Computed values

Pt9AlSn2 (P4/mmm, no. 123) by DFT (r2SCAN) -> unit-cell parameter a 3.983 Å, unit cell dimension c 11.96 Å, mass per unit volume 17.67 g cm⁻³, average nearest-neighbour interatomic distance 2.777 Å
InGa5Te3Se3 (Cm, no. 8) by r2SCAN+D3(BJ) -> formation energy -0.52 eV/atom
PdNiAu6 (I4/mmm, no. 139) by vdW-DF3-opt1 -> DOS within ~0.2 eV of EF 0.484 states/eV per atom
Nb2PtNi (P21/m, no. 11) by PET-OMat-S (machine-learned potential) (remark: without LO-TO splitting) -> ω_max(Γ) 268 1/cm
BaCo2Si (P63/mmc) by hybrid DFT (HSE06) -> DOS within ~0.2 eV of EF 0.228 states/eV per atom, spin polarisation near the Fermi level -12.80 %, maximum local spin moment 1.899 μ_B
CsK2I3 (P-3m1, no. 164) by DFT (r2SCAN) -> directional harmonic mean hole mass ⟨1/mh*⟩⁻¹ 1.351 m_0, G_Hill 5.71 GPa, E_Hill 14.68 GPa, second-order elastic constant C11 18.12 GPa, second-order elastic constant C12 6.09 GPa
PuCo2 (Fd-3m, no. 227) by MACE-MPA-0 (machine-learned potential) -> bulk modulus K 149 GPa
CsCl-type tin telluride, external pressure of 2 GPa by hybrid DFT (HSE06) -> computed band gap 0.00 eV; vs measured: SnTe (Fm-3m) at ambient pressure: band gap 0.18 eV
NiAg2Cu2Ir2 (P1, no. 1), P1 ordered phase, 46% dissimilar pairs by HSE12s -> DOS within ~0.4 eV of EF 0.427 states/eV per atom
Na2K2ZnBi2 (R-3m) by PBE0 -> computed direct gap Eg,dir 1.454 eV
Pb2SnTi3O9 (P4/mmm, no. 123), external pressure of 2 GPa by DFT (r2SCAN) -> computed band gap 1.57 eV
Fe2AlB2 MAB phase, +2.4% (001) biaxial strain, out-of-plane dimension fixed by DFT (r2SCAN) -> DOS within ~0.2 eV of EF 0.166 states/eV per atom, spin polarisation near the Fermi level 40.45 %, maximum local spin moment 1.604 μ_B; vs measured: Fe2AlB2 (Cmmm): ordered moment 1.3 μB (for Fe, at 8 K, by neutron diffraction, on a powder)
La2NiCdO6 (R3), R3 order with 71% unlike pairs by DFT (r2SCAN) -> mass per unit volume 6.794 g cm⁻³, average nearest-neighbour interatomic distance 2.023 Å
MgCdCoAs2O8 (P1), +1.6% biaxial strain in the (001) plane, other dimensions held by DFT (PBEsol) (remark: doubtful) -> directional harmonic mean hole mass ⟨1/mh*⟩⁻¹ 5.318 m_0
Tl2Ni3Se4 (Fmmm, no. 69), +1.2% shear, axes [010] and [100] by DFT (PBEsol) (remark: doubtful: it relaxed to a cell whose proportions differ from the given one's by over 8%) -> strain energy per atom 0.148 meV per atom, tangential stress 0.193 GPa
InGaAl3Sb5 (R3m), R3m order with 21% unlike pairs by DFT (PBEsol) -> formation energy -0.09 eV/atom